{"compound": "Zr5RuRh4", "space_group": "P4/mmm", "method": "r2SCAN", "distance between the nearest zirconium and ruthenium atoms [Å]": 2.82, "distance between the nearest zirconium and rhodium atoms [Å]": 2.83}
{"compound": "RbK2SeF", "space_group": "P4/mmm", "method": "r2SCAN+rVV10", "distance between the nearest potassium and fluorine atoms [Å]": 2.55, "distance between the nearest rubidium and fluorine atoms [Å]": 2.63, "distance between the nearest rubidium and selenium atoms [Å]": 3.61}
{"compound": "Sc₃Pt₇Si₄", "space_group": "C2/m", "method": "r2SCAN", "450 nm reflectance [%]": 48, "550 nm reflectance [%]": 49, "633 nm reflectance [%]": 48, "650 nm reflectance [%]": 48}
{"compound": "RaCoOsO₆", "space_group": "P312", "method": "r2SCAN+U shifted to the HSE06 gap", "long-wavelength index of refraction": 2.45, "high-frequency dielectric constant ε∞": 5.99, "refractive index at 589 nm": 2.81, "optical anisotropy Δn in the long-wavelength limit": 0.257, "birefringence value (Δn) at λ = 589 nm": 0.352, "E_onset (direct absorption, α = 1/μm) [eV]": 1.95}
{"compound": "K3Ag3As2", "space_group": "R-3m", "method": "r2SCAN+rVV10", "average volume of potassium atoms by Bader partitioning [Å³]": 22.2, "average volume of silver atoms by Bader partitioning [Å³]": 25.2, "average volume of arsenic atoms by Bader partitioning [Å³]": 36.3}
{"compound": "Mn4FeGe3", "space_group": "P-31m", "measured": "Mn0.8Fe0.2Ge0.6 (alloy, P63/mcm): saturation moment per atom 1.469 μB (saturation moment per metal atom)", "method": "r2SCAN", "magnetization M [μB per atom]": 1.9}
{"compound": "SrAu₂InGa", "space_group": "I4̄m2", "method": "r2SCAN", "bulk modulus [GPa]": 70}
{"compound": "SrMnAl₉", "space_group": "P6₃/mmc", "method": "r2SCAN", "orbital-resolved DOS at EF for Sr 4d (eV⁻¹ per Sr atom)": 0.17, "orbital-resolved DOS at EF for Mn 3d (eV⁻¹ per Mn atom)": 0.83, "orbital-resolved DOS at EF for Al 3p (eV⁻¹ per Al atom)": 0.26}
{"compound": "Ca₆AgIn₅", "space_group": "P2/m", "method": "r2SCAN", "stiffness coefficient c44 [GPa]": 37.1, "stiffness coefficient c55 [GPa]": 8.0, "stiffness coefficient c66 [GPa]": 38.1, "stiffness coefficient c15 [GPa]": -0.4, "stiffness coefficient c25 [GPa]": 0.0, "stiffness coefficient c35 [GPa]": 0.5}
{"compound": "CuSeO₃", "space_group": "P2₁/m", "method": "r2SCAN+rVV10", "electron effective mass parallel to the layers [m0]": 2.3, "density of states effective mass for electrons [m0]": 4.0, "conduction-band effective DOS at 300 K [cm⁻³]": 2e+20, "energy separation to the next conduction band of the same spin [eV]": 0.15, "hole effective mass mp* [m0]": 6.1, "in-plane hole mass [m0]": 4.1}
{"compound": "Sc₄RhCu₂Zn", "space_group": "R3̄m", "method": "r2SCAN", "ratio of absorption cross-section to particle volume for a small sphere suspended in water at wavelengths of 400 to 700 nm [μm²/μm³]": 23, "ratio of absorption cross-section to particle volume for a small sphere suspended in water at wavelengths of 700 to 1350 nm [μm²/μm³]": 8.7}
{"compound": "Mg₃Pt₄Si₂", "space_group": "C2/m", "method": "r2SCAN", "450 nm reflectance [%]": 56, "550 nm reflectance [%]": 64, "633 nm reflectance [%]": 66, "650 nm reflectance [%]": 66}
{"compound": "Hf4AlC2N", "space_group": "P63/mmc", "method": "r2SCAN", "orbital-resolved DOS at EF for Hf 5d (eV⁻¹ per Hf atom)": 0.57, "orbital-resolved DOS at EF for Al 3p (eV⁻¹ per Al atom)": 0.17, "orbital-resolved DOS at EF for C 2p (eV⁻¹ per C atom)": 0.089, "orbital-resolved DOS at EF for N 2p (eV⁻¹ per N atom)": 0.16}
{"compound": "Ba₂Ir₂As₂N", "space_group": "P1̄", "method": "r2SCAN", "average volume of barium atoms by Bader partitioning [Å³]": 26.2, "average volume of iridium atoms by Bader partitioning [Å³]": 22.4, "average volume of arsenic atoms by Bader partitioning [Å³]": 24.1, "average volume of nitrogen atoms by Bader partitioning [Å³]": 12.4}
{"compound": "ordered SrAu₂Ga₁.₅Al₀.₅", "space_group": "P4̄m2", "method": "r2SCAN", "real part of the dielectric function at 633 nm": -9.8, "imaginary part of the dielectric function at 633 nm": 23}
{"compound": "Li2SiAs2", "space_group": "Ibam", "method": "r2SCAN", "average Bader charge of Li [e]": 0.88, "average Bader charge of Si [e]": 1.20, "average Bader charge of As [e]": -1.49}